4H-carborundum (initial space group P63mc) was studied in GGA-PBEsol, where its structural energy difference relative to the R3m form equals -1.02 meV per atom. In3NAsSb (P3m1) (under biaxial strain of +0.8% in the (0001) plane) was studied in DFT-LDA (remark: doubtful: it includes the strain energy of another functional's geometry), where its elastic strain energy equals 2.397 meV per atom. ScZnAlO4 (R3m) was studied in GGA-PBEsol, where its wavenumber of the lowest-lying optical phonon at the Brillouin zone centre (negative if imaginary) equals 92.50 cm^-1. Within GGA-PBE, Ta2VSi6 (C222) is found to have a density of states within about 0.2 eV of the Fermi energy of 0.424 states/eV per atom. Within GGA-PBEsol, Li3Fe3PdO8 (R-3m) (under biaxial strain of -0.8% in the (0001) plane) is found to have a spin polarization near the Fermi level of -2.02 %, a largest local magnetic moment (spin contribution) of 3.734 Bohr magnetons, an elastic strain energy of 1.273 meV per atom and an avg. in-plane stress (+ = tension) of -2.256 GPa. PdCo3 (Pm-3m) was studied in EAM (force field), where its bulk modulus equals 174 GPa. Sr2ZrSnO6 (Pmm2) (6 GPa) was studied in GGA-PBEsol, where its average volume per atom equals 13 A^3/atom. Within PET-OMat-S (machine-learned potential), lanthanum oxyselenide (La2O2Se) (P-3m1) (under biaxial strain of -1% in the (0001) plane) is found to have an elastic strain energy of 2.178 meV per atom and an avg. in-plane stress (+ = tension) of -1.662 GPa. Within optB88-vdW, WSSe (P-6m2) (7% unlike-species pairs, P-6m2 ordering) (remark: doubtful: it includes the strain energy of another functional's geometry) is found to have a heat of formation of -0.7 eV atom⁻¹. Ag2In2SeTe3 (Amm2) was studied in PBE+D3(BJ) (remark: doubtful: it includes the strain energy of another functional's geometry), where its total-energy difference E − E(ordered C2) equals 57.94 meV per atom. Cs2Pb2Br5I (Cmmm) (under biaxial strain of +1.6% in the (010) plane) was studied in DFT-LDA, where its average volume per atom equals 41 A^3/atom. zinc-blende cadmium(II) sulfide was studied in PET-OMat-S (machine-learned potential) (remark: without LO-TO splitting), where its highest Γ-point phonon frequency equals 217 cm^-1. In experiments on CdS (F-43m), the highest zone-centre phonon is 246 cm⁻¹ (film, 4.1 nm, 100 K, in situ resonant Raman). Within CHGNet 0.3.0 (machine-learned potential), B2 AgZn (remark: without LO-TO splitting) is found to have a highest Γ-point phonon frequency of 102 cm^-1. Within PET-MAD-S 1.6+D3(BJ) (machine-learned potential), CdPtH6 (R-3m) is found to have a heat of formation of 0.1 eV atom⁻¹. Within GGA-PBEsol, HfZrTa2Si4 (Pmmm) is found to have a heat of formation of -0.4 eV atom⁻¹. Within GGA-PBE, C2GeSi5 (Cm) is found to have an average volume per atom of 15 A^3/atom. La2ScAlO6 (P4/mmm) (3 GPa) was studied in MACE-MPA-0 (machine-learned potential), where its average volume per atom equals 12 A^3/atom. Within revTPSS, Pb2SSe (Amm2) is found to have a theoretical minimum direct band gap of 0.999 eV. Experimentally, PbS0.5Se0.5 (alloy, Fm-3m) has a band gap of 0.33 eV (300 K). ScYGa2N4 (Pm) was studied in GGA-PBEsol, where its crystallographic density Dx equals 5.084 g/cm3, its average nearest-neighbor distance equals 1.998 Å, its length of lattice vector a equals 5.157 Å, its unit cell dimension b equals 3.422 Å, its lattice parameter c equals 6.095 Å and its interaxial angle β in the conventional cell equals 90.19 deg. Within GGA-PBEsol, Al2PAs (R-3m) is found to have a theoretical band gap of 0.0 eV. SrPbZr2O6 (Amm2) was studied in MACE-MPA-0+D3(BJ) (machine-learned potential), where its heat of formation equals -3.1 eV atom⁻¹. Pb2Bi2Te5 (P-3m1) was studied in DFT-LDA (remark: without LO-TO splitting), where its highest Γ-point phonon frequency equals 140 cm^-1. Nb5ZrN6 (P-3m1) was studied in GGA-PBEsol, where its density of states within about 0.4 eV of the Fermi energy equals 0.452 states/eV per atom. Within GGA-PBEsol, Ni4GeSi (Pmc2_1) (under biaxial strain of -2.4% in the (100) plane) is found to have a length of lattice vector a of 3.829 Å, a unit cell dimension b of 6.937 Å, a lattice parameter c of 4.864 Å, a crystallographic density Dx of 8.623 g/cm3, an average nearest-neighbor distance of 2.306 Å and a shortest bond length from Si to its first coordination sphere of 2.251 Å.